Compound & Symmetry & Case & Theory & Remark & Result & observed \\
\hline
wolframite-type indium vanadate & - & under biaxial strain of +1% in the (100) plane & HSE06 & - & theoretical smallest direct gap 2.960 eV & - \\
Ac2Lu4O8IBr & I4/mmm & - & PBEsol & - & theoretical smallest direct gap 1.659 eV & - \\
InNiPdMg & F-43m & - & rSCAN & - & formation energy -0.43 eV per atom & - \\
Cu2Co & P-3m1 & - & r²SCAN & - & density of states within about 0.2 eV of the Fermi level 0.546 states/eV per atom; mean Fermi velocity 5.294 10⁵ m/s; spin polarisation near the Fermi level -52.16 %; largest spin moment on one atom 1.949 μB & - \\
Cu2LaSrGe12 & I4/mmm & - & r²SCAN & - & formation energy -0.02 eV per atom & - \\
Co2MgAsP & Cm & - & PET-OMat-S (machine-learned potential) & - & shear modulus (Hill average) 40.91 GPa; Young's modulus (Hill average) 110.5 GPa; highest zone-centre vibration of the computed cell 454.4 cm⁻¹; energy relative to the I4mm order 1.242 meV/atom; Poisson's ratio (Hill average) 0.351; longitudinal speed of sound in a polycrystal 5.536 km/s & - \\
CuPt4U & F-43m & - & rVV10 & doubtful: the cells may be in different spin or electronic states, so their differences needn't come from the stated change & formation energy -0.48 eV per atom & - \\
Ge2SnSiO8 & Pmmm & -2% [001] uniaxial strain & optB86b-vdW & - & theoretical smallest direct gap 1.882 eV & - \\
Mg2Ta2O7 & C2/m & - & PBEsol & - & hole mass (harmonic mean over directions) 1.586 m_e & - \\
HgCaPH & P63mc & - & LDA & - & formation energy -0.59 eV per atom & - \\
C3H2F6O4S2 & P21 & under 2 GPa pressure & HSE06+D3 & - & electron effective mass 3.19 electron masses & - \\
Ti2WTa3C6 & P-3m1 & - & HSE06 & - & density of states within about 0.4 eV of the Fermi level 0.257 states/eV per atom & - \\
C7H5Br2NO2 & P-1 & -1.5% [001] uniaxial strain & r2SCAN+D3(BJ) & - & volume 12.0 Å³ per atom & unstrained C7H5Br2NO2 (P-1): volume = 12.35 Å³/atom (293 K, diffraction) \\
TiSn2Ge3Se12 & P1 & - & MACE-MPA-0 (machine-learned potential) & - & volume 30.7 Å³ per atom & - \\
AlTi5 & Cmmm & under biaxial strain of +1.6% in the (001) plane & PBEsol & - & energy relative to the unstrained cell 3.220 meV/atom; mean in-plane stress, positive in tension 2.016 GPa & - \\
SnCuSr & P63/mmc & - & PBEsol & - & density 5.681 g/cm³; mean distance to the nearest neighbour 2.851 Å; lattice constant a 4.411 Å; lattice constant c 9.361 Å; mean distance from the Sn site to its 3 nearest neighbours 2.547 Å & - \\
Fe2CoNiB4 & Pm & Amm2 order & r²SCAN & - & theoretical band gap 0.00 eV & - \\
GaNiMg2O6 & R3 & - & PBEsol+DMFT & - & largest lasting moment of a d shell in the paramagnet 0.085 μB; largest instantaneous moment of a d shell 1.209 μB; mass enhancement of the quasiparticles 1.050 & - \\
C8H8Br4 & P21/c & under 0.5 GPa pressure & rVV10 & without LO-TO splitting & highest zone-center phonon 3033 cm⁻¹ & - \\
TaTi5Co2 & P-4m2 & - & HSE06 & - & density of states within about 0.2 eV of the Fermi level 0.801 states/eV per atom & - \\
ZrTi2PdSi4 & Pm & +1.6% biaxial strain in the (010) plane & r²SCAN & - & lattice constant a 5.253 Å; lattice constant b 3.649 Å; lattice constant c 6.639 Å; density 5.311 g/cm³; mean distance to the nearest neighbour 2.537 Å; shortest distance from Ti to its first shell of neighbours 2.571 Å & - \\
PtU & Cmcm & under biaxial strain of +1.2% in the (001) plane & PBEsol & doubtful: a label or description may not fit the structure that was computed & lowest optical phonon at the zone centre (negative if imaginary) 64.69 cm⁻¹ & - \\
RuLuSr2O6 & P4/mmm & - & SevenNet-0 (machine-learned potential) & not the ground state & volume 14.0 Å³ per atom & RuLuSr2O6 (P21/c): volume = 13.36 Å³/atom (diffraction) \\
Rb2Cs4SbP & P-6m2 & - & PET-MAD-S 1.6 (machine-learned potential) & - & shear modulus (Hill average) 5.20 GPa; Young's modulus (Hill average) 13.55 GPa; elastic constant C11 18.10 GPa; elastic constant C12 10.37 GPa; elastic constant C13 4.82 GPa; elastic constant C33 26.67 GPa & - \\
Y3C2 & R-3m & - & r²SCAN & - & density of states within about 0.2 eV of the Fermi level 0.264 states/eV per atom & - \\
Y2ZnSiN4 & I-42m & same cell size and shape as ZnY2GeN4 & GW (G0W0@r2SCAN) & - & theoretical band gap 1.67 eV & - \\
Mn2Co2Al7 & C2/m & +1% biaxial strain in the (001) plane & r²SCAN & - & longest distance from Al to its first shell of neighbours 2.915 Å; strain normal to the (001) plane -0.479 % & - \\
Rh2Ni6La4SiGe7 & I-42m & - & AM05 & doubtful: it includes the strain energy of another functional's geometry & formation energy -0.79 eV per atom & - \\
PtPd3Ta4 & Fmm2 & - & AM05 & - & theoretical band gap 0.00 eV & - \\
PtHf3S6Se2 & C2/m & - & PBE0 & - & theoretical band gap 1.99 eV & - \\
CuBaTe2 & P4/nmm & under biaxial strain of +0.5% in the (001) plane & v2-sregTM & - & density of states within about 0.2 eV of the Fermi level 0.243 states/eV per atom & - \\
CuRhMg5 & P4/mmm & - & HSE06 & without LO-TO splitting & highest zone-center phonon 311 cm⁻¹ & - \\